DFT-LDA run on ordered Sn0.2Si0.8C (space group P3m1), Bi_Sn defect, 1 of 4 replaced (remark: doubtful) finished: total magnetization of the cell = 0.000 μ_B, largest local magnetic moment (spin contribution) = 0.000 μ_B
PBE+D3 run on SiO2 (space group I-4), (110) surface, 18.8 Å film finished: E_vac − E_VBM = 8.13 eV [observed: SiO2 (amorphous): ionisation energy = 9.4 eV]
DFT (PBEsol) run on MoHf3C4 (space group R-3m), Va_C^{×} defect (next to 3 Hf and 3 Mo), 32-atom supercell, referenced to the pure elements finished: formation energy = 0.20 eV
r²SCAN+rVV10 run on (100)-oriented theta-CuAl2 surface, 12.0 Å thick layer finished: work function φ = 4.54 eV
DFT (PBE) run on (11-20)-oriented InAuTe2 surface (space group R3m), 6.8 Å thick layer finished: E_vac − E_VBM = 4.53 eV
DFT (PBE) run on (010)-oriented BiSbSeTe2 surface (space group Cm), 4.2 Å thick layer finished: mean NN distance = 2.739 Å, vertical distance between the film's topmost and bottommost nuclei = 5.431 Å, minimum atomic pair distance r_min = 2.576 Å
DFT-LDA run on BiSb3Te6, Te_Sb^{×} defect (site 1 of 3) in a sheet, supercell size: 20 atoms finished: thickness t measured between outermost atomic centres = 7.400 Å, average outward displacement of the defect's nearest neighbors = 0.078 Å, largest displacement of a host atom = 0.325 Å
DFT (PBE) run on iron diantimonide (FeSb2) (space group Pnnm), (010)-oriented surface, 13.0 Å thick layer finished: work function φ = 4.69 eV
DFT (PBE) run on Ti2HfGeO8 (space group P2/m), Ge_Ti^{×} defect, supercell size: 24 atoms finished: average outward displacement of the defect's nearest neighbors = -0.040 Å, largest displacement of a host atom = 0.071 Å
r²SCAN+D3(BJ) run on zirconium triselenide (ZrSe3) (space group P21/m) finished: density of states N(E) averaged over approximately EF ± 0.4 eV = 0.035 states/eV per atom
MACE-MPA-0 (machine-learned potential) run on SnHfGeSiO8 (space group P-1) finished: bulk modulus K = 211 GPa
AM05 run on ordered WHf0.5Ti0.5O4 (space group Cmm2) (remark: doubtful: it includes the strain energy of another functional's geometry) finished: ΔHf = -2.53 eV atom⁻¹
DFT-LDA run on (100)-oriented Sn2Ag2Sr surface (space group I4/mmm), 9.2 Å thick layer (remark: doubtful) finished: density of states N(E) averaged over approximately EF ± 0.2 eV = 0.461 states/eV per atom
DFT (PBE) run on (110)-oriented rock-salt barium monoxide surface (space group Fm-3m), 9.9 Å thick layer finished: E_vac − E_VBM = 2.63 eV [observed: BaO (Fm-3m): ionisation energy = 5 eV (photoemission threshold)]
DFT (PBEsol) run on tetragonal Ba-122 (space group I4/mmm) finished: volume = 18.8 Å³/atom [observed: volume = 20.43 Å³/atom (293 K, diffraction)]
DFT (PBEsol) run on (10-10)-oriented Sn3SeTe2 surface (space group P-3m1), 11.4 Å thick layer finished: electron affinity χ = 4.31 eV